Bi4GeTe7 (P-3m1): calculated and measured properties

Lattice constant a. Calculations give 4.334 Å with MS2, 4.384 Å with vdW-DF3-opt2, 4.341 Å with PBEsol, 4.459 Å with rVV10, 4.589 Å with vdW-DF2, 4.311 Å with LDA, 4.36 Å with PBE0, 4.356 Å with HSE06, 4.284 Å with HSE06+D3, 4.318 Å with revPBE+D3, 4.353 Å with vdW-DF-cx, 4.383 Å with r²SCAN, 4.41 Å with PBE and 4.381 Å with optB86b-vdW. Measurements give 4.36 Å (powder XRD), 4.356 Å (trigonal, XRD) and 4.352 Å (hexagonal).

Formation energy. Calculations give -0.205 eV/atom with rev-vdW-DF2, -0.146 eV/atom with HSE06, corrected for spin-orbit coupling, -0.183 eV/atom with MS2, -0.197 eV/atom with vdW-DF-cx, -0.199 eV/atom with PBEsol, -0.217 eV/atom with PBE0, -0.211 eV/atom with PBE, -0.133 eV/atom with SCAN, -0.16 eV/atom with r²SCAN+rVV10, corrected for spin-orbit coupling, -0.187 eV/atom with LDA, -0.224 eV/atom with r²SCAN, -0.219 eV/atom with HSE06, -0.201 eV/atom with optB86b-vdW and -0.227 eV/atom with r²SCAN+rVV10. In the lab it is -191 kJ/mol, or -0.165 eV/atom (formation enthalpy, quantitative DTA) and -231.7 kJ/mol, or -0.2001 eV/atom (formation enthalpy, 298 K, EMF).

Band gap. Calculations give 0.99 eV with evGW0, on the r²SCAN+rVV10 structure, 0.66 eV with HSE06@PBE, 0.99 eV with GW (G₀W₀@r²SCAN), 0.62 eV with GW (G₀W₀@PBE), 1.10 eV with HISS, on the r²SCAN+rVV10 structure, 0.91 eV with DD-r²SCANH, 0.78 eV with GW (G₀W₀@PBEsol), 0.36 eV with LDA (VWN), 0.35 eV with PBEsol, 0.95 eV with HSE06, 0.34 eV with LDA, 1.29 eV with PBE0, 0.43 eV with PBE and 1.12 eV with r²SCANh, on the r²SCAN+rVV10 structure. Measurements give 0.21 eV (electrical resistivity) and 0.17 eV (layered, alternating Bi2Te3 quintuple and GeBi2Te4 septuple layers, PbBi4Te7 type, single crystal, 23 K, ARPES).